{"formula": "LaNbO4", "sg": "P-4m2", "case": "at 8 GPa", "xc": "DFT (PBE)", "lattice constant a [Å]": 3.598, "lattice constant c [Å]": 5.662, "density [g/cm³]": 6.702, "mean distance to the nearest neighbour [Å]": 2.152, "mean distance from the La site to its 4 nearest neighbours [Å]": 2.276, "experimental value": "LaNbO4 (monoclinic, C2/c) at ambient pressure: density = 5.906 g/cm³ (powder, X-ray density, XRD unit cell)"}
{"formula": "Ag2InSn", "sg": "P3m1", "case": "(0001) biaxial strain, ε = +2%", "xc": "DFT (PBEsol)", "lattice constant a [Å]": 3.325, "lattice constant c [Å]": 17.84, "density [g/cm³]": 8.736, "mean distance to the nearest neighbour [Å]": 2.888, "shortest distance from Sn to its first shell of neighbours [Å]": 2.915, "longest distance from Sn to its first shell of neighbours [Å]": 3.325}
{"formula": "V6Ag6Zn", "sg": "R-3m", "xc": "DFT (PBE)", "lattice constant a [Å]": 5.295, "lattice constant c [Å]": 27.07}
{"formula": "Ag3Zn3CdSn", "sg": "Pmm2", "case": "(100) biaxial strain, ε = +1.6%", "xc": "DFT (PBEsol)", "lattice constant a [Å]": 3.020, "lattice constant b [Å]": 8.637, "lattice constant c [Å]": 5.501, "density [g/cm³]": 8.692, "mean distance to the nearest neighbour [Å]": 2.749, "shortest distance from Sn to its first shell of neighbours [Å]": 3.020}
{"formula": "Mn3Co6Ga2Ge", "sg": "P-3m1", "case": "-3% uniaxial strain along [11-20]", "xc": "DFT (PBE)", "lattice constant a [Å]": 4.058, "lattice constant c [Å]": 9.958, "density [g/cm³]": 8.743, "mean distance to the nearest neighbour [Å]": 2.438, "shortest distance from Ge to its first shell of neighbours [Å]": 2.435, "longest distance from Ge to its first shell of neighbours [Å]": 2.487}
{"formula": "ScCuMn2S4", "sg": "P4/mmm", "xc": "DFT (PBE)", "lattice constant a [Å]": 4.386, "lattice constant c [Å]": 6.707, "density [g/cm³]": 4.461, "mean distance to the nearest neighbour [Å]": 2.347}
{"formula": "Pb2HfTiO6", "sg": "Pmm2", "xc": "DFT (PBEsol)", "lattice constant a [Å]": 4.015, "lattice constant b [Å]": 7.935, "lattice constant c [Å]": 4.179, "density [g/cm³]": 9.189, "mean distance to the nearest neighbour [Å]": 2.041, "shortest distance from Pb to its first shell of neighbours [Å]": 2.489}
{"formula": "BiInSb2S6", "sg": "R3m", "case": "at 2 GPa", "xc": "PBE+D3(BJ)", "lattice constant a [Å]": 3.872, "lattice constant c [Å]": 52.38, "density [g/cm³]": 5.566, "mean distance to the nearest neighbour [Å]": 2.670, "mean distance from the S site to its first shell of neighbours [Å]": 2.745}
{"formula": "Hg4SSe3", "sg": "P3m1", "case": "+1.2% biaxial strain in the (0001) plane", "xc": "r2SCAN meta-GGA", "lattice constant a [Å]": 4.384, "lattice constant c [Å]": 14.04, "density [g/cm³]": 7.612, "mean distance to the nearest neighbour [Å]": 2.651, "shortest distance from Hg to its first shell of neighbours [Å]": 2.588, "longest distance from Hg to its first shell of neighbours [Å]": 2.704}
{"formula": "ordered Mg0.5Zn0.5O", "sg": "Pmn21", "xc": "DFT (PBE)", "lattice constant a [Å]": 3.302, "lattice constant b [Å]": 5.673, "lattice constant c [Å]": 5.243, "density [g/cm³]": 4.115, "mean distance to the nearest neighbour [Å]": 1.990, "shortest distance from Mg to its first shell of neighbours [Å]": 1.985}
{"formula": "Hf3Ni2Si3", "sg": "Cmcm", "case": "-1% biaxial strain in the (001) plane", "xc": "DFT (PBE)", "lattice constant a [Å]": 3.810, "lattice constant b [Å]": 9.769, "lattice constant c [Å]": 13.02, "density [g/cm³]": 10.10, "mean distance to the nearest neighbour [Å]": 2.450, "shortest distance from Si to its first shell of neighbours [Å]": 2.266, "experimental value": "Hf3Ni2Si3 (Cmcm): a = 3.831, b = 9.862, c = 13.003 Å (diffraction, on the paper's own axes); unstrained Hf3Ni2Si3 (orthorhombic, Cmcm): density = 9.97 g/cm³ (X-ray density, X-ray diffraction)"}
{"formula": "W2MoO9", "sg": "Cmmm", "case": "-1.5% uniaxial deformation along [010]", "xc": "DFT (PBEsol)", "lattice constant a [Å]": 7.433, "lattice constant b [Å]": 12.61, "lattice constant c [Å]": 3.805, "density [g/cm³]": 5.660, "mean distance to the nearest neighbour [Å]": 1.894, "shortest distance from W to its first shell of neighbours [Å]": 1.891}
{"formula": "Ti3Co3GeSi2", "sg": "P-62m", "xc": "DFT (PBEsol)", "lattice constant a [Å]": 5.975, "lattice constant c [Å]": 3.736, "density [g/cm³]": 6.458, "mean distance to the nearest neighbour [Å]": 2.394, "shortest distance from Co to its first shell of neighbours [Å]": 2.292, "longest distance from Co to its first shell of neighbours [Å]": 2.954}
{"formula": "WMoS3Se", "sg": "P3m1", "case": "+2% biaxial strain in the (0001) plane", "xc": "PBE+D3(BJ)", "lattice constant a [Å]": 3.243, "lattice constant c [Å]": 24.36, "density [g/cm³]": 6.808, "mean distance to the nearest neighbour [Å]": 2.449, "shortest distance from W to its first shell of neighbours [Å]": 2.427, "longest distance from W to its first shell of neighbours [Å]": 2.428}
{"formula": "AlGe2TaO6", "sg": "Fm-3m", "case": "at 8 GPa", "xc": "DFT-LDA", "lattice constant a [Å]": 7.512, "density [g/cm³]": 7.037, "mean distance to the nearest neighbour [Å]": 2.000, "shortest distance from Ge to its first shell of neighbours [Å]": 2.657, "longest distance from Ge to its first shell of neighbours [Å]": 2.657, "change in volume [%]": -3.462}
{"formula": "Mg2Cd2HgS5", "sg": "R3m", "xc": "DFT (PBEsol)", "lattice constant a [Å]": 4.087, "lattice constant c [Å]": 49.83, "density [g/cm³]": 4.384, "mean distance to the nearest neighbour [Å]": 2.485}
{"formula": "LiPdVO4", "sg": "Imma", "xc": "PBE+U", "lattice constant a [Å]": 5.603, "lattice constant b [Å]": 5.641, "lattice constant c [Å]": 12.22}
{"formula": "ordered AlTe0.5Se0.5", "sg": "R3m", "xc": "PBE+D3(BJ)", "lattice constant a [Å]": 3.901, "lattice constant c [Å]": 24.93, "density [g/cm³]": 3.950, "mean distance to the nearest neighbour [Å]": 2.549, "shortest distance from Se to its first shell of neighbours [Å]": 2.505, "longest distance from Se to its first shell of neighbours [Å]": 2.505}
{"formula": "wurtzite GaN", "sg": "P63mc", "case": "-1.5% biaxial strain in the (11-20) plane", "xc": "DFT (PBE)", "lattice constant a [Å]": 3.189, "lattice constant c [Å]": 5.163, "density [g/cm³]": 6.040, "mean distance to the nearest neighbour [Å]": 1.951, "shortest distance from Ga to its first shell of neighbours [Å]": 1.951, "longest distance from Ga to its first shell of neighbours [Å]": 1.958, "experimental value": "GaN (wurtzite, P63mc): a = 3.189, c = 5.186 Å (single crystal, 5e+19 carriers per cm³, 298 K, platelets grown at high pressure, high free-electron concentration, X-ray diffraction); unstrained GaN (hexagonal, P63mc): density = 6.1 g/cm³ (293 K)"}
{"formula": "14H-SiC", "sg": "P3m1", "xc": "DFT (PBEsol)", "lattice constant a [Å]": 3.085, "lattice constant c [Å]": 35.31, "density [g/cm³]": 3.204, "mean distance to the nearest neighbour [Å]": 1.889, "shortest distance from Si to another atom [Å]": 1.888, "experimental value": "a = 3.08, c = 35.277 Å (diffraction); SiC (phase not stated): density = 3.21 g/cm³ (platelets)"}
{"formula": "cubic SrNbO3", "xc": "DFT (PBE)", "lattice constant a [Å]": 4.063, "density [g/cm³]": 5.658, "mean distance to the nearest neighbour [Å]": 2.200, "shortest distance from Sr to its first shell of neighbours [Å]": 2.873, "longest distance from Sr to its first shell of neighbours [Å]": 2.873, "experimental value": "a = 4.02 Å (cubic perovskite)"}
{"formula": "Fe2CoPd", "sg": "P4/mmm", "xc": "DFT (PBEsol)", "lattice constant a [Å]": 3.679, "lattice constant c [Å]": 3.565, "density [g/cm³]": 9.536, "mean distance to the nearest neighbour [Å]": 2.561, "shortest distance from Pd to its first shell of neighbours [Å]": 2.561, "longest distance from Pd to its first shell of neighbours [Å]": 2.601}
{"formula": "Ba3Zr2O7", "sg": "I4/mmm", "xc": "DFT (PBEsol)", "lattice constant a [Å]": 4.189, "lattice constant c [Å]": 21.78, "density [g/cm³]": 6.139, "mean distance to the nearest neighbour [Å]": 2.257, "shortest distance from O to its first shell of neighbours [Å]": 2.087, "longest distance from O to its first shell of neighbours [Å]": 2.119}
{"formula": "Al3NPAs", "sg": "P3m1", "case": "-2.4% uniaxial deformation along [0001]", "xc": "DFT (PBEsol)", "lattice constant a [Å]": 3.678, "lattice constant c [Å]": 8.875, "density [g/cm³]": 3.209, "mean transverse strain [%]": 0.646}